Task: estimate the r²SCAN+rVV10 result for α-nickel(II) molybdate.
Answer: largest single-site spin moment (m_max) 1.659 μ_B
When it is measured, the ordered moment is 1.45 μB (for Ni, 1.5 K, neutron powder diffraction).

Task: estimate the MS0 result for Cu1 In1 Mg1 Te3(010) (Cm) (8.9 Å film).
Answer: IP 5.07 eV

Q: What does mBEEF give for P substituting for N (site 1 of 3) in Al5BN3As3 (P3m1) (1 in 12) (remark: doubtful: it includes the strain energy of another functional's geometry)?
A: The substitution energy is 1.08 eV.

Q: What does PBEsol give for Ba replacing K in Cu2 K1 P2 Rb3 (Pm) (1 in 6) (remark: doubtful)?
A: The total magnetic moment per cell is 0.199 μ_B and the largest single-site spin moment (m_max) is 0.015 μ_B.

Q: What does SCAN give for Hf replacing Sc in Mn4 Sc1 Ti1 (F-43m) (1 in 4) (remark: doubtful)?
A: The D(E) averaged from about 0.4 eV below to about 0.4 eV above E_F is 0.669 states/eV per atom, the spin polarization near the Fermi level is 16.72 %, the total magnetic moment per cell is 14.29 μ_B and the largest single-site spin moment (m_max) is 1.319 μ_B.

Task: estimate the r²SCAN+D3(BJ) result for a free-standing 2D crystal of Bi2 Po3 (R-3m) (2 layers).
Answer: IP 4.82 eV

Q: What does PBEsol give for Mg4Ag5Zn (P4/mmm)?
A: The K_0 is 79 GPa.

Task: estimate the LDA result for a neutral Zn self-interstitial in F1 Sb1 Sr1 Zn1 (P4/nmm) (32-atom cell) (remark: doubtful).
Answer: total magnetic moment per cell 0.000 μ_B

Task: estimate the LDA result for Zr4TiZn (P4/mmm).
Answer: D(E) averaged from about 0.2 eV below to about 0.2 eV above E_F 1.308 states/eV per atom

Task: estimate the r2SCAN result for a neutral Ag self-interstitial in Ag1 Cs1 Rb1 Sb1 (P21/m) (32-atom cell, from the pure elements) (remark: doubtful: it includes the strain energy of another functional's geometry).
Answer: E_form 1.95 eV

Task: estimate the PBEsol result for Ca3 Cs3 I8 Se1 (P1) (middle pair) (remark: doubtful: the reference from which the result counts may be unsound).
Answer: defect–defect interaction energy (negative if attractive) -1.361 eV

Q: What does PET-OMat-S (machine-learned potential) give for a neutral vacant Al site (site 3 of 3) in Ag3 Al4 Ga1 La2 (P-4m2) (30-atom cell, from the pure elements)?
A: The E_form is 1.33 eV.